First-principles data

compound & space group & system & method & remark & result & lab value \\
\hline
Sn2Rh2YMg & P-3m1, no. 164 & - & MACE-MPA-0 (machine-learned potential) & - & energy of formation -0.69 eV per atom & - \\
ordered AlP0.5Sb0.5 & P1, no. 1 & - & HSE06 & - & energy of formation -0.44 eV per atom & - \\
Sc2Pr2BaO7 & I4/mmm, no. 139 & - & PBEsol & - & calculated band gap 0.00 eV & - \\
Al2Ag3Ta & P6_3/mmc, no. 194 & - & PET-OMAD-S (machine-learned potential) & - & shear modulus (Hill average) 38.77 GPa; Young's modulus (Hill average) 105.4 GPa; elastic constant C11 201.0 GPa; elastic constant C12 119.0 GPa; elastic constant C13 75.01 GPa; elastic constant C33 192.5 GPa & - \\
NiCo5Ge3 & P63/mcm & at 6 GPa & LDA (VWN) & doubtful: the smearing may have much effect on the result & largest spin moment on one atom 0.000 μB & - \\
TiSnO3 & Amm2, no. 38 & - & LDA & - & mean electron mass 1.09 electron masses & - \\
indium bismuthide & P4/mmm, no. 123 & - & PET-OMAD-S (machine-learned potential) & - & volume 28.4 Å³ per atom & InBi (P4/nmm): volume 29.88 Å³/atom (diffraction) \\
Pb3P2Se6 & P-3, no. 147 & under uniaxial strain of +1% in the [1-100] direction & SCAN0 & - & calculated band gap 2.08 eV & - \\
AlLaSe2 & Cm, no. 8 & at 3 GPa & HSE06 & doubtful & calculated band gap 0.78 eV & - \\
Cu2PtMn & I4/mmm, no. 139 & FM configuration & AM05 & - & net moment 1.02 μB per atom & - \\
ordered Ba0.5Sr0.5Sc2O4 & P-31m, no. 162 & - & SevenNet-l3i5 (machine-learned potential) & - & energy of formation -3.21 eV per atom & - \\
PtNb & Pmma, no. 51 & - & HSEsol & - & calculated band gap 0.00 eV & PtNb (phase not stated): band gap 0 eV (a metal, no gap) \\
AuLaO3 & Pm-3m, no. 221 & - & PBEsol & - & bulk modulus 170 GPa & - \\
BiCsSe2 & R-3m & on the lattice of SmCsSe2 & HISS & - & calculated band gap 1.69 eV & - \\
NbRb3O4 & I-42m, no. 121 & +3% equibiaxial strain in (100) & HSE06 & - & calculated band gap 4.60 eV & - \\
PdNi2Ir4Fe & Pm, no. 6 & - & MGGAC & - & net moment 0.88 μB per atom & - \\
CdTeO4 & Pmn21 & - & PBEsol & - & volume 14.7 Å³ per atom & - \\
MnAl2Ga & P63/mmc & spins up-down-up-down & r²SCAN & - & density of states within about 0.4 eV of the Fermi level 0.489 states/eV per atom; largest spin moment on one atom 2.432 μB & - \\
ZnRuCa2O6 & I4/m, no. 87 & - & HSE06 & - & lowest optical phonon at the zone centre (negative if imaginary) -118.8 cm⁻¹ & - \\
Zn2BaRb2S4 & P1, no. 1 & - & r²SCAN & - & energy relative to the C2/m order 30.14 meV/atom & - \\
cobalt metastannate & R-3, no. 148 & under uniaxial strain of -3% in the [0001] direction & PBEsol & - & density of states within about 0.2 eV of the Fermi level 0.680 states/eV per atom; spin polarisation near the Fermi level -99.19 %; largest spin moment on one atom 2.568 μB; energy relative to the unstrained cell 3.920 meV/atom; uniaxial stress, positive in tension -3.906 GPa & - \\
TaCo8 & I4/mmm & spins ferromagnetic & PBEsol & - & lattice constant a 7.507 Å; lattice constant c 3.518 Å; density 10.93 g/cm³; mean distance to the nearest neighbour 2.403 Å & - \\
Sn2NiCu4Ag & Pm, no. 6 & +1% equibiaxial strain in (010) & r²SCAN & - & density of states within about 0.2 eV of the Fermi level 0.374 states/eV per atom; energy relative to the unstrained cell 1.272 meV/atom; mean in-plane stress, positive in tension 1.508 GPa & - \\
PtTiMo2Se8 & P2/m, no. 10 & at 2 GPa & GFN1-xTB (tight binding) & doubtful: it relaxed to a cell whose proportions differ from the given one's by over 8% & density of states within about 0.4 eV of the Fermi level 1.106 states/eV per atom & - \\
InNi2Co & P4/mmm, no. 123 & - & r²SCAN & doubtful & elastic constant C44 85.41 GPa; Poisson's ratio (Hill average) 0.351 & - \\
Bi4SnS7 & Cm, no. 8 & - & r²SCAN+rVV10 & - & hole mass (harmonic mean over directions) 0.418 m_e & - \\
Re2TaAl5Ti & Cm, no. 8 & - & PET-OMat-S (machine-learned potential) & - & energy of formation -0.24 eV per atom & - \\
Ni2Co3IrTa2 & Cmmm, no. 65 & - & PBEsol & without LO-TO splitting & top optical phonon 274 cm⁻¹ & - \\
BaB2HfO6 & R-3, no. 148 & - & MACE-MPA-0+D3(BJ) (machine-learned potential) & without LO-TO splitting & top optical phonon 1204 cm⁻¹ & - \\
ScBr2I & C2/m & - & rev-vdW-DF2 & - & hole mass (harmonic mean over directions) 0.695 m_e & - \\
ordered Ba0.5Sr0.5CoO3 & P-6m2, no. 187 & - & r²SCAN & - & energy of formation -2.06 eV per atom & - \\
PdSi3P4 & I-42m, no. 121 & - & r²SCAN & doubtful & hole mass (harmonic mean over directions) 0.280 m_e & - \\